Computed values

Formula; Space group; Case; Functional; Remark; Result; observed
Re2Ta3B2; Cmmm; -; r2SCAN; -; net magnetic moment μ 0.00 μB/atom; -
WBe4O7; F-43m; -; r2SCAN; -; cell volume per atom 9.1 A^3/atom; -
In5As3P2; Imm2; -; r2SCAN+rVV10; -; formation energy from the elements -0.35 eV atom⁻¹; -
ordered Ba0.8Sr0.2SnO3; P4/mmm; -; r2SCAN+rVV10 with independent particles and HSE06's gap, where absorption reaches 1 per μm; by direct transitions alone, 0.60 eV above the indirect gap; E(α = 1 μm⁻¹) 3.29 eV; -
BiNiO3 (bismuth nickel oxide); R3; -; r2SCAN+U; -; formation energy from the elements -1.18 eV atom⁻¹; -
TlAu2Sb; Pmc2_1; -; r2SCAN; -; B_0 28 GPa; -
brizziite (sodium metaantimonate); -; -; r2SCAN; -; B_0 85 GPa; -
ErTlSe2; R-3m; -; r2SCAN+rVV10; -; cell volume per atom 27.9 A^3/atom; -
ZnCo7B4; Amm2; -; r2SCAN; -; "elastic shear modulus 123 GPa; Young's modulus E 317 GPa"; -
RbInTe2; I4/mcm; -; r2SCAN+rVV10; -; "calculated density 5.27 g/cc; energy relative to competing phases -83 meV/atom; energy of cohesion 3.02 eV atom⁻¹"; -
ZnNa4O3; Cc; -; r2SCAN; -; B_0 52 GPa; -
AlCo3Cu4O8; R-3m; -; r2SCAN+U; -; net magnetic moment μ 0.00 μB/atom; -
AlRe4Mo3; Im-3m; (310) slab; PBEsol; -; surface energy γ 3.53 J m-2; -
InLa3Po6; Cmc2_1; temperature: 300; derived from AMSET without the carriers' screening of phonons (r2SCAN's bands fitted to HSE06's, with spin-orbit coupling), and from the phonons' Boltzmann equation (r2SCAN); -; figure of merit zT at 900 K and optimal hole doping, with κ_l scaled from its 300 K value 1.16; -
NaSr4Al2B8O18Cl3; P42nm; -; r2SCAN; -; "clamped-ion dielectric permittivity ε(∞) 2.71; lowest optical phonon frequency at Γ -22 cm-1; maximum phonon frequency ω_max at Γ (with NAC) 1477 cm-1"; -
GaLi2GeO3N; Pmn2_1; -; HSE06; -; cell volume per atom 10.7 A^3/atom; -
Hf3Bi; I-4; -; r2SCAN; -; net magnetic moment μ 0.00 μB/atom; -
BiTlTeSe; R3m; -; HSE06+D3; -; "calculated minimum direct energy gap 0.51 eV; calculated density 8.42 g/cc"; -
PtNiO3; R3c; -; r2SCAN+U; -; "elastic shear modulus 97 GPa; Young's modulus E 254 GPa"; -
ZnNiMn; Cmcm; -; r2SCAN; -; B_0 135 GPa; -
Be2N3H3B2F4; R3; -; TASK; -; calculated TASK band gap indirectness (E_dir − E_g) 0.00 eV; -
Cu2In3Al; P-4m2; -; G₀W₀@r2SCAN; -; "inelastic lifetime τ of 2 eV electrons in the G0W0 approximation 16.5 fs; G0W0 electron inelastic mean free path at 2 eV 20.3 nm; G0W0 electron inelastic mean free path at 5 eV 4.2 nm; inelastic lifetime τ of 2 eV holes in the G0W0 approximation 10.6 fs; hole IMFP at 2 eV (G0W0) 10.5 nm"; -
HfBeO3; R-3c; -; r2SCAN; -; "elastic shear modulus 111 GPa; Young's modulus E 285 GPa"; -
Pt3SnO8; P2/m; temperature: 300; r2SCAN; -; "r2SCAN Boltzmann-transport lattice thermal conductivity κ_l along the best-conducting direction at 300 K 104.41 W/mK; average lattice thermal conductivity κ_L at 300 K without isotope scattering (Boltzmann transport equation, r2SCAN) 53.23 W/mK; relative weight of four-phonon processes in the scattering of heat-conducting phonons at 300 K (r2SCAN Boltzmann transport) 4.5 %; Λ_50 at 300 K (phonon BTE, r2SCAN) 116.4 nm; r2SCAN-BTE κ_l ∥ a at 300 K 16.99 W/mK; lattice thermal cond. κ_latt ∥ b (T = 300 K, r2SCAN, Boltzmann eq.) 104.41 W/mK"; -
Ag2GeTe3; Cc; -; Boltzmann transport at a constant relaxation time (r2SCAN's bands fitted to HSE06's, with spin-orbit coupling); -; "conductivity effective mass at a hole concentration of 10²⁰ cm⁻³ and 300 K 0.56 m_0; thermopower at 300 K for hole doping of 10²⁰ cm⁻³ within the constant scattering time approximation 100 uV/K; n-type power factor anisotropy at 300 K (best-axis peak over worst-axis value at the same doping) 1.5; p-type power factor anisotropy at 300 K (best-axis peak over worst-axis value at the same doping) 2.2; n-type N_v*K* at 300 K and a carrier density of 10²⁰ cm⁻³ 1.7; complexity factor N_v*K* at a hole doping level of 10²⁰ cm⁻³ and T = 300 K 1.6"; -
W5Ge3; I4/mcm; -; PBEsol; -; "calculated density 15.57 g/cc; energy relative to competing phases 314 meV/atom; DOS(E_F) 0.78 per eV per atom"; -
Zn2Si5O12; P2_1; -; r2SCAN; -; "clamped-ion dielectric permittivity ε(∞) 2.45; lowest optical phonon frequency at Γ 57 cm-1; maximum phonon frequency ω_max at Γ (with NAC) 1225 cm-1"; -
Zn2GaO2N; P63mc; (20-21) surface; r2SCAN; may be polar; surface energy γ 1.60 J m-2; -
TaC (tantalum(IV) carbide); P6_3/mmc; -; r2SCAN+rVV10; -; cell volume per atom 11.2 A^3/atom; TaC (Fm-3m): volume 11.04 Å³/atom (diffraction)
Cs4BaSr3As4O12; P3; -; r2SCAN; -; cell volume per atom 21.2 A^3/atom; -
NaY4BiTe4; R-3m; -; r2SCAN; -; "calculated density 5.94 g/cc; energy relative to competing phases 9 meV/atom; energy of cohesion 4.37 eV atom⁻¹; DOS(E_F) 0.35 per eV per atom"; -
Sr15LaBi12Br4; Im-3m; -; r2SCAN+rVV10; -; formation energy from the elements -1.25 eV atom⁻¹; -